DFT results

With PET-OMAD-S (machine-learned potential), we obtain for orthorhombic SnGeS3Se in Ima2 (-1.5% (001) biaxial strain) an average volume per atom of 21.3 Å³/atom.
With PET-OMat-S (machine-learned potential), we obtain for rhombohedral Ru4Co in R-3m (-2.4% (0001) biaxial strain) an average volume per atom of 12.8 Å³/atom.
Calculations on tetragonal CsTi2CP in P4mm with PET-MAD-S 1.6 (machine-learned potential) yield an average volume per atom of 24.4 Å³/atom.
In experiments on LaTiO3 (Pm-3m) at ambient pressure, the volume is 12.05 Å³/atom (diffraction). With WC, we obtain for cubic lanthanum titanium trioxide (under an applied pressure of 3 GPa) an average volume per atom of 11.8 Å³/atom.
Calculations on orthorhombic Sn3Ge3Si4 in Imm2 (+1.5% uniaxial deformation along [010]) with PBE yield an average volume per atom of 25.9 Å³/atom.
Calculations on rhombohedral TiTaC2 in R-3m with PBEsol yield an average volume per atom of 10.5 Å³/atom.
Calculations on Hf2CO2 in I-4m2 (at 3 GPa) with PET-MAD-S 1.6+D3(BJ) (machine-learned potential) yield an average volume per atom of 13.7 Å³/atom.
Calculations on orthorhombic Ti2GeO6 in C222 with revPBE yield an average volume per atom of 19.5 Å³/atom.
Calculations on orthorhombic Mo3WSe8 in Pmm2 (-1.5% (010) biaxial strain) with CHGNet 0.3.0+D3(BJ) (machine-learned potential) yield an average volume per atom of 19.5 Å³/atom.
When unstrained Li4NH (I41/a) is measured, the volume is 9.79 Å³/atom (293 K, diffraction). With PBEsol, we obtain for tetragonal Li4NH (lithium nitride hydride) in I4_1/a (-2% (100) biaxial strain) an average volume per atom of 9.3 Å³/atom.
Calculations on orthorhombic Cs2Pb2ClBr5 in Fmm2 (-0.8% (010) biaxial strain) with SevenNet-l3i5 (machine-learned potential) yield an average volume per atom of 40.6 Å³/atom.
Calculations on rhombohedral InGaPSb in R3m (-0.5% (0001) biaxial strain) with r²SCAN+D3(BJ)-ATM yield an average volume per atom of 26.8 Å³/atom.